{"compound": "SrPbO3", "space_group": "C2/m", "method": "HSE06", "volume [Å³ per atom]": 16.3, "experiment": "SrPbO3 (Pnma): volume 14.54 Å³/atom (diffraction)"}
{"compound": "NiAu3", "space_group": "P4/mmm", "method": "PBEsol", "volume [Å³ per atom]": 15.3}
{"compound": "AuGeAs", "space_group": "P3m1", "method": "r2SCAN", "volume [Å³ per atom]": 19.2}
{"compound": "Zr2TiAu", "space_group": "P4/mmm", "system": "+1.6% biaxial strain in the (100) plane", "method": "PBEsol", "volume [Å³ per atom]": 19.7}
{"compound": "BaCaNb2B8 (barium calcium niobium boride)", "space_group": "Immm", "method": "HSE06", "volume [Å³ per atom]": 11.1}
{"compound": "PbZn4S2Se3", "space_group": "R3m", "method": "HISS", "volume [Å³ per atom]": 24.0}
{"compound": "TiNiRu5", "space_group": "P4/mmm", "method": "PET-OMat-S (machine-learned potential)", "volume [Å³ per atom]": 14.5}
{"compound": "CaAuGe (calcium gold germanide)", "space_group": "P-6m2", "method": "r2SCAN", "volume [Å³ per atom]": 21.5, "experiment": "CaAuGe (Pnma): volume 20.76 Å³/atom (diffraction)"}
{"compound": "LAO (LaAlO3)", "space_group": "Imma", "method": "r2SCAN", "volume [Å³ per atom]": 10.9, "experiment": "LaAlO3 (Pm-3m): volume 11.08 Å³/atom (diffraction)"}
{"compound": "AlGaV2O8 (aluminum gallium vanadium oxide)", "space_group": "C2/m", "method": "PBEsol", "volume [Å³ per atom]": 11.1}
{"compound": "intermetallic Sr2CaLaIr", "space_group": "P4/mmm", "method": "r2SCAN", "volume [Å³ per atom]": 40.5}
{"compound": "Ta2HfW5", "space_group": "Pmm2", "method": "r2SCAN", "volume [Å³ per atom]": 17.2}
{"compound": "ScZn3GaO6 (scandium zinc gallium oxide)", "space_group": "R3m", "method": "r2SCAN+D3(BJ)", "volume [Å³ per atom]": 11.4}
{"compound": "AlB2-type manganese diboride", "system": "[1-100] axis strained uniaxially by +0.75%", "method": "MACE-MPA-0 (machine-learned potential)", "volume [Å³ per atom]": 7.2, "experiment": "unstrained MnB2 (P6/mmm): volume 7.93 Å³/atom (diffraction)"}
{"compound": "Au2HPS4", "space_group": "P1", "system": "biaxial ε∥ = +1%, (001) plane", "method": "PBEsol", "volume [Å³ per atom]": 22.0}
{"compound": "Ba2GaNbO6 (barium gallium niobium oxide)", "space_group": "Fm-3m", "method": "PET-OMAD-S (machine-learned potential)", "volume [Å³ per atom]": 13.0}
{"compound": "RbCO3", "space_group": "R-3c", "system": "biaxial ε∥ = -2.4%, (11-20) plane", "method": "r2SCAN", "volume [Å³ per atom]": 19.7, "experiment": "unstrained RbCO3 (P21/c): volume 15.37 Å³/atom (diffraction)"}
{"compound": "ordered InSe0.25S0.75", "space_group": "Cm", "system": "biaxial ε∥ = -1%, (100) plane", "method": "LDA", "volume [Å³ per atom]": 25.7}
{"compound": "BaSBr", "space_group": "Immm", "method": "PBEsol", "volume [Å³ per atom]": 33.9}
{"compound": "MgCu2Se2", "space_group": "P-3m1", "method": "PBEsol", "volume [Å³ per atom]": 17.4}
{"compound": "Lu2CoNi3", "space_group": "R-3m", "method": "PBEsol", "volume [Å³ per atom]": 14.0}
{"compound": "MnNiSi4 (manganese nickel silicide)", "space_group": "P4/mmm", "method": "HSE06", "volume [Å³ per atom]": 12.7}
{"compound": "Mg2BeTe3 (magnesium beryllium telluride)", "space_group": "Cc", "method": "MACE-MPA-0 (machine-learned potential)", "volume [Å³ per atom]": 30.2}
{"compound": "Y3GaSe2 (yttrium gallium selenide)", "space_group": "Immm", "system": "biaxial ε∥ = -1%, (001) plane", "method": "PBEsol", "volume [Å³ per atom]": 23.3}
{"compound": "CsTlInNbTe4", "space_group": "I222", "method": "PET-OMat-S (machine-learned potential)", "volume [Å³ per atom]": 41.3}
{"compound": "intermetallic IrRu2", "space_group": "Immm", "method": "r2SCAN+SOC", "volume [Å³ per atom]": 13.8}
{"compound": "Ag2ZnGeSe2Te2", "space_group": "C2", "method": "HISS", "volume [Å³ per atom]": 27.5}
{"compound": "PbSiGe6", "space_group": "I-4", "system": "biaxial ε∥ = +2%, (001) plane", "method": "PET-OMAD-S (machine-learned potential)", "volume [Å³ per atom]": 24.8}
{"compound": "kesterite-type CZTS", "system": "biaxial ε∥ = +2.4%, (001) plane", "method": "r2SCAN", "volume [Å³ per atom]": 20.2, "experiment": "unstrained Cu2ZnSnS4 (I-4): volume 20.02 Å³/atom (293 K, diffraction)"}
{"compound": "bismuth tantalate (BiTaO4)", "space_group": "I4_1/a", "method": "HSE06", "volume [Å³ per atom]": 13.4, "experiment": "BiTaO4 (Pnna): volume 13.72 Å³/atom (diffraction)"}
{"compound": "intermetallic BaMgPt2Al", "space_group": "I-4m2", "method": "LDA", "volume [Å³ per atom]": 20.7}
{"compound": "Ca2SnTe3", "space_group": "Immm", "system": "-2% uniaxial strain along [010]", "method": "PET-OMAD-S (machine-learned potential)", "volume [Å³ per atom]": 30.8}